| Crystal | Space group | System | observed | Method | Remark | Result |
|---|---|---|---|---|---|---|
| HfZrTa2S8 | P422 | on the lattice of HfZrTi2S8 | - | PBEsol | - | mean distance to the nearest neighbour 2.416 Å; mean distance from the Ta site to its 4 nearest neighbours 2.371 Å |
| alpha-cristobalite SiO2 | P41212 | - | - | PBE+D3(BJ) | doubtful: it includes the strain energy of another functional's geometry | energy relative to the I-4m2 structure -60.60 meV/atom |
| SrMgS₂ | No. 166 | - | - | GW (G₀W₀@PBE) | - | theoretical band gap 3.90 eV |
| Nb₃TiSe₈ | No. 12 | - | - | LDA | - | theoretical band gap 0.00 eV |
| CaB₂SnO₆ | No. 148 | at 12 GPa | - | PBEsol | - | electron effective mass 0.74 m_e |
| Hf2TaTiN4 | Cmmm | - | - | PBEsol | - | density 12.41 g/cm³; mean distance to the nearest neighbour 2.196 Å; lattice constant a 6.253 Å; lattice constant b 8.821 Å; lattice constant c 3.114 Å; mean distance from the Ta site to its 6 nearest neighbours 2.224 Å |
| Co₃RhAl₄ | No. 229 | -2.25% biaxial strain in the (110) plane | - | PBE | - | density of states within about 0.2 eV of the Fermi level 0.393 states/eV per atom; mean in-plane stress, positive in tension -9.807 GPa |
| ZrGeSi₂O₈ | No. 143 | - | - | PBE | - | electron effective mass 0.72 m_e |
| rutile HfO2 | P42/mnm | -1% uniaxial strain along [100] | unstrained HfO2 (P21/c): volume 11.53 Å³/atom (diffraction) | PBEsol | - | volume 12.3 Å³/atom |
| InAs₂AlN₄ | No. 115 | - | - | PET-OMat-S (machine-learned potential) | - | lowest optical phonon at the zone centre (negative if imaginary) -232.6 cm⁻¹ |
| CeGdCuO4 | Cmcm | - | - | HSE06 | - | largest spin moment on one atom 6.873 μB |
| FeBiCl | Pmn21 | - | - | SevenNet-l3i5 (machine-learned potential) | without LO-TO splitting | highest zone-center phonon 314 cm-1 |
| MnP | Pnma | - | volume 12.34 Å³/atom (diffraction) | MACE-MPA-0 (machine-learned potential) | - | volume 11.4 Å³/atom |
| AlB₃N₄ | No. 6 | +1% uniaxial strain along [100] | - | GFN1-xTB (tight binding) | - | volume 8.1 Å³/atom |
| Ti4Nb4Si5Ge3 | Pm | -0.75% uniaxial strain along [100] | - | PBE | - | density of states within about 0.4 eV of the Fermi level 0.547 states/eV per atom |
| B₂PAs | No. 115 | - | - | LDA | - | elastic Debye temperature 820.1 K |
| Th₂BiN₂ | No. 139 | at 1 GPa | - | optB86b-vdW | - | density of states within about 0.2 eV of the Fermi level 0.179 states/eV per atom |
| Li₃LaPAs | No. 156 | - | - | HSE06 | - | theoretical band gap 0.84 eV |
| Ge₂ZrHfO₆ | No. 123 | - | - | PBE | without LO-TO splitting | highest zone-center phonon 838 cm-1 |
| ZrSiC₂ | No. 186 | - | - | PET-MAD-S 1.6 (machine-learned potential) | - | lowest optical phonon at the zone centre (negative if imaginary) 67.69 cm⁻¹ |
| HfSiCN | No. 160 | - | - | PBEsol | - | density of states within about 0.2 eV of the Fermi level 0.252 states/eV per atom; mean Fermi velocity 6.599 10⁵ m/s; Drude plasma energy (mean over directions) 5.621 eV; Drude plasma energy (in the basal plane) 5.660 eV; Drude plasma energy (along c) 5.542 eV; resistivity times mean free path, ρλ (mean over directions) 11.23 10⁻¹⁶ Ω m² |
| fcc niobium | - | - | Nb (Im-3m): volume 18.07 Å³/atom (diffraction) | LDA | - | volume 17.7 Å³/atom |
| zirconium dioxide (ZrO₂) | No. 137 | -1.2% biaxial strain in the (001) plane | - | PBE | - | strain normal to the (001) plane 0.538 % |
| Zn₂SSe | No. 156 | +1% biaxial strain in the (11-20) plane | - | r2SCAN | - | hole mass (harmonic mean over directions) 0.412 m_e; energy relative to the unstrained cell 1.657 meV/atom; mean in-plane stress, positive in tension 1.308 GPa |
| Ag₆ZnMg | No. 123 | - | - | PBE | - | volume 17.5 Å³/atom |
| Ti2Cd | I4/mmm | - | - | PBE | without LO-TO splitting | highest zone-center phonon 268 cm-1 |
| Zr₄C₃N | No. 221 | - | - | PBEsol | - | formation energy -1.23 eV/atom |
| WTa₃Si₄ | No. 25 | - | - | PBE | - | formation energy -0.21 eV/atom |
| TiPtSiGe | No. 31 | +3% uniaxial strain along [100], other dimensions held | - | SCAN | doubtful: the average over energy may be far from the value at the Fermi level itself, and can even change the other way | density of states within about 0.2 eV of the Fermi level 0.347 states/eV per atom |
| EuCdZnP₂ | No. 156 | +3% biaxial strain in the (11-20) plane, other dimensions held | - | PBEsol | - | magnetic moment 1.40 μB/atom |
| YSc2Ga2N5 | Imm2 | - | - | PBEsol0 | - | theoretical smallest direct gap 2.718 eV |
| α-europium(II) metaborate | - | - | - | PBE+U | - | magnetic moment 1.00 μB/atom |